Experiment gives Ga (Cmcm) a volume of 18.68 Å³/atom (257 K, diffraction). SCAN predicts that Ga-III in I4/mmm has a volume of 17.4 Å3/atom. DFT (PBEsol) predicts that ordered Ge1.5Si1.5N4 in Cc (+3% (001) biaxial strain) has a volume of 12.0 Å3/atom. DFT (PBEsol) predicts that Ba2PbGeF12 in C2/m has a formation energy per atom of -2.91 eV atom⁻¹. SCAN predicts that HfVWC2 in R3m has a volume of 11.8 Å3/atom.